First-principles data

| crystal | space group | system | theory | remark | result | experimental value |
|---|---|---|---|---|---|---|
| TiWAl2Co2 intermetallic | P-4m2, tetragonal | - | PBE | - | ρ 8.308 g/cc; average nearest-neighbor distance 2.490 angstrom; a-axis lattice constant 4.879 angstrom; c 6.777 angstrom | - |
| BaSrHfTiO6 | F-43m, cubic | at 5 GPa | PBEsol | - | a-axis lattice constant 7.992 angstrom; ρ 7.120 g/cc; average nearest-neighbor distance 2.134 angstrom | - |
| karrooite (MgTi2O5) | Cmcm, orthorhombic | - | GFN1-xTB (tight binding) | - | atomic volume 10 Å3/atom | volume = 11.37 Å³/atom (diffraction) |
| NaMgHBr2 | Pmmm, orthorhombic | at 5 GPa | vdW-DF | - | theoretical electronic band gap 4.3 eV | - |
| zinc-blende InSb | F-43m | - | PET-OMat-S+D3(BJ) (machine-learned potential) | - | atomic volume 35 Å3/atom | volume = 33.98 Å³/atom (diffraction) |
| cadmium zinc telluride CdZnTe2 | P3m1, trigonal | at 3 GPa | PBEsol | - | theoretical direct band gap 0.881 eV | - |
| Pt | Fm-3m | - | LDA | - | bulk elastic modulus 302 GPa | bulk modulus = 276.4 GPa (300 K, isothermal, reduced from shock-wave data) |
| In3As2Sb | Imm2 | -1% uniaxial strain along [100] | PBE | - | atomic volume 32 Å3/atom | - |
| GeSi7C8 | P3m1, trigonal | - | HSE06@PBE | - | theoretical electronic band gap 2.9 eV | - |
| niobium vanadium nitride Nb2VN3 | P-6m2, hexagonal | +1.2% biaxial strain in the (0001) plane | r2SCAN | - | DOS within ~0.4 eV of EF 0.187 states/eV per atom; energy difference ΔE with respect to the unstrained lattice 6.479 meV atom⁻¹; half-trace of the in-plane stress tensor (compression negative) 8.692 GPa | - |
| indium selenide InSe | - | 2D slab, +2% biaxial strain in its plane | HSE06 | doubtful: the step to a band edge, which was taken from another method's bands, may not hold here | theoretical electronic band gap 1.8 eV | - |
| strontium calcium titanium oxide SrCaTi2O6 | Cmcm, orthorhombic | +2% biaxial strain in the (001) plane, other dimensions held | LAK | - | theoretical direct band gap 2.536 eV | - |
| PbZnSTe | R3m, rhombohedral | - | r2SCAN | - | average electron effective mass 0.51 m_e | - |
| Cd2ZnCl6 | C2/m | -0.8% biaxial strain in the (010) plane | LDA | doubtful | reciprocal of the direction-averaged inverse hole effective mass 1.587 m_e | - |
| GeTiO3 | P4mm, tetragonal | - | GW (G₀W₀@PBE) | - | theoretical electronic band gap 3.0 eV | - |
| indium gallium sulfide InGaS2 | - | 2D slab | HSE06 | - | theoretical direct band gap 2.824 eV | - |
| ScBN2 | Cm, monoclinic | +1% biaxial strain in the (001) plane | PBE | - | atomic volume 10 Å3/atom | - |
| MnCoPdNi | Pmm2 | - | LDA | - | magnetic moment 1.5 Bohr magnetons per atom | - |
| Zr2C | R-3m | on the lattice of Ti2C | PET-OMat-S (machine-learned potential) | without LO-TO splitting | maximum zone-center phonon frequency (no LO-TO splitting) 705 cm^-1 | - |
| tantalum vanadium molybdenum carbide Ta2V3MoC6 | P3m1, trigonal | - | PBEsol | - | DOS within ~0.4 eV of EF 0.465 states/eV per atom | - |
| Nb2S3Te | P3m1, trigonal | - | vdW-DF-C09 | - | DOS within ~0.2 eV of EF 0.972 states/eV per atom | - |
| Pb9TiO11 | P4 | -2.25% biaxial strain in the (001) plane | PET-OMat-S+D3(BJ) (machine-learned potential) | - | atomic volume 19 Å3/atom | - |
| MnCoNi6 intermetallic | P4/mmm, tetragonal | - | MEAM (force field) | - | bulk elastic modulus 186 GPa | - |
| HfSSe | P3m1, trigonal | - | PBE0@PBE | - | theoretical electronic band gap 2.0 eV | - |